Computed values

At the HSE06 level, B5PSe2S2 [P3m1] shows a calculated smallest direct gap of 3.23 eV.

At the HSE06 level, glaserite-type K3YV2O8 shows a calculated smallest direct gap of 5.10 eV.

According to r²SCANh, Ba4PbO5 [I4] has a calculated smallest direct gap of 3.66 eV, a calculated energy gap including spin-orbit interaction of 3.30 eV and a theoretical density of 6.77 g cm⁻³.

At the HSE06 level, RbPaSe3 [R-3m, #166] shows a calculated smallest direct gap of 1.51 eV.

At the r2SCAN level, Rb3NaRu2O8 [P-3m1] shows a calculated smallest direct gap of 1.31 eV.

According to PBE, Cs2TlPb2 [C2/c, #15] has a calculated smallest direct gap of 0.72 eV.

According to HSE06, CaMg(PO4)F [C2/c] has a calculated smallest direct gap of 7.72 eV.

At the HSE06 level, RbNa2ScF6 [R3c, #161] shows a calculated smallest direct gap of 8.89 eV.

At the HSE06 level, TlAgS [Pnma, #62] shows a calculated smallest direct gap of 1.43 eV and a calculated energy gap including spin-orbit interaction of 1.25 eV.

According to HSE06, LaGeAsO6 [P312] has a calculated smallest direct gap of 6.06 eV.

At the HSE06 level, Rb2HgF4 [Amm2, #38] shows a calculated smallest direct gap of 4.44 eV.

At the r²SCAN+U level, CoWO4·H2O [P-1, #2] shows a calculated smallest direct gap of 3.47 eV.

According to HSE06, TiB4O8 [I4_1/a, #88] has a calculated smallest direct gap of 5.89 eV, a theoretical density of 2.29 g cm⁻³ and a decomposition energy ΔEd (compound minus competing phases) of 44 meV per atom.

At the PBEsol level, strontium pyrotantalate (Sr2Ta2O7) [Cmc2_1, #36] shows a calculated smallest direct gap of 2.97 eV and a calculated energy gap including spin-orbit interaction of 2.93 eV. When Sr2Ta2O7 (Cmcm) is measured, the band gap is 4.6 eV.

According to HSE06, Bi3ThO4F5 [P21/m] has a calculated smallest direct gap of 4.70 eV and a calculated energy gap including spin-orbit interaction of 4.18 eV.

At the HSEsol level, chalcopyrite lithium gallium telluride [I-42d, #122] shows a calculated smallest direct gap of 2.64 eV, a theoretical density of 4.74 g cm⁻³ and a decomposition energy ΔEd (compound minus competing phases) of -41 meV per atom. In experiments on LiGaTe2 (I-42d), the band gap is 2.41 eV.